First-principles data

Crystal, Space group, System, Functional, Remark, Result, lab value
Co2 Nb1, Fd-3m, -, PBE, -, average DOS within approximately ±0.2 eV of the Fermi level 1.573 states/eV per atom, -
orthorhombic tridymite (SiO2), C2221, -1% uniaxial strain along [100], BKS (force field), -, volume per atom 14.6 Å3/atom, unstrained SiO2 (C2221): volume = 15.08 Å³/atom (diffraction)
PdSi, Pm-3m, at 1.5 GPa, r2SCAN, doubtful: it includes the strain energy of another functional's geometry, H − H(Pnma) 321.9 meV atom⁻¹, -
Hf2 N2 O1, I4/mmm, -, PBEsol, doubtful, volume per atom 17.2 Å3/atom, -
HfZr2S6, P-3m1, -, HSE06@PBE, -, calculated band-gap energy 1.86 eV, -
double perovskite Ba₂CaIrO₆, -, -, WC, not the ground state, maximum spin magnetic moment on a single atom 1.170 μB, -
Si2 Sn1, I-4m2, +0.8% biaxial strain in the (110) plane, PET-MAD-S 1.6 (machine-learned potential), -, strain energy per atom 1.012 meV atom⁻¹; mean biaxial stress (tension positive) 0.818 GPa, -
In2 O3, R-3, -, PBE, -, calculated band-gap energy 0.88 eV, "In2 O3 (bixbyite, Ia-3): optical gap = 3.71 eV"
C1 Cr1 N1 Ti1, R3m, -1% biaxial strain in the (0001) plane, optB88-vdW, doubtful, magnetization M 0.38 μB/atom, -
Ni2 Pd1 Pt1, P4mm, -, PBE, -, ρ_calc 13.09 g cm⁻³; average distance from each atom to its closest neighbor 2.541 angstrom; a-axis lattice constant 2.714 angstrom; lattice parameter c 7.217 angstrom; mean bond length between the Pd site and its 12 nearest neighbours 2.730 angstrom, -
In4 S1 Te5, Cm, -, r2SCAN, -, electron band mass 0.15 m₀, -
Cl1 O1 Sc1, P4/nmm, -, PET-OMat-S+D3(BJ) (machine-learned potential), doubtful: it relaxed to a cell whose proportions differ from the given one's by over 8%; without LO-TO splitting, maximum zone-center phonon frequency (no LO-TO splitting) 608 1/cm, -
MnAl, Pm-3m, -, PBEsol, -, average DOS within approximately ±0.2 eV of the Fermi level 1.015 states/eV per atom; ⟨vF⟩ 2.652 10⁵ m/s; spin polarisation near the Fermi level -82.97 %; maximum spin magnetic moment on a single atom 1.794 μB, "MnAl (τ, P4/mmm): ordered moment = 1.94 μB (for Mn)"
O6 Re1 Sr2 Zn1, Fm-3m, -, WC, -, average DOS within approximately ±0.2 eV of the Fermi level 0.424 states/eV per atom; spin polarisation near the Fermi level 83.46 %; maximum spin magnetic moment on a single atom 0.538 μB, -
Mo1 S2, -, "2D form, +1.5% uniaxial strain along a shortest lattice vector", PBE, -, reciprocal of the direction-averaged inverse hole effective mass 2.726 m₀; strain energy per atom 2.245 meV atom⁻¹; 2D uniaxial stress σ (positive in tension) 1.737 N/m, -
B1 N2 Sc1, P3m1, -, SevenNet-l3i5 (machine-learned potential), -, volume per atom 10.1 Å3/atom, -
BN, Fmm2, -2.4% biaxial strain in the (010) plane, r²SCAN+rVV10, -, strain energy per atom 38.67 meV atom⁻¹; mean biaxial stress (tension positive) -30.43 GPa, -
Lu3Si2F, P-4m2, -, PBE, doubtful: it relaxed to a cell whose proportions differ from the given one's by over 8%, volume per atom 22.1 Å3/atom, -
Au1 Ga1 Li2, F-43m, at 5 GPa, PET-OMAD-S (machine-learned potential), without LO-TO splitting, maximum zone-center phonon frequency (no LO-TO splitting) 433 1/cm, -
Mo1 S4 Sn1, P-6m2, +3% uniaxial strain along [0001], PBE+D3(BJ), -, lowest zone-centre optic mode frequency (negative when imaginary) 20.92 1/cm, -
As1 In2 Sb1, P-4m2, +3% uniaxial strain along [001], PBE, -, a-axis lattice constant 4.497 angstrom; lattice parameter c 13.17 angstrom; ρ_calc 5.315 g cm⁻³; average distance from each atom to its closest neighbor 2.771 angstrom; shortest center-to-vertex distance in the Sb coordination polyhedron 2.851 angstrom; maximum distance from Sb to its first-shell neighbors 2.855 angstrom, -
Cs1 F5 In1 V1, Imma, -, PBE+U, -, maximum spin magnetic moment on a single atom 1.900 μB, -
CsCl-type TiCu, -, on the lattice of TiRu, PBEsol, -, calculated band-gap energy 0.00 eV, -
YSc2N3, Cmcm, -2.25% uniaxial strain along [010], PBE, -, a-axis lattice constant 11.68 angstrom; unit cell dimension b 6.448 angstrom; lattice parameter c 4.685 angstrom; ρ_calc 4.157 g cm⁻³; average distance from each atom to its closest neighbor 2.156 angstrom; shortest center-to-vertex distance in the N coordination polyhedron 2.110 angstrom, -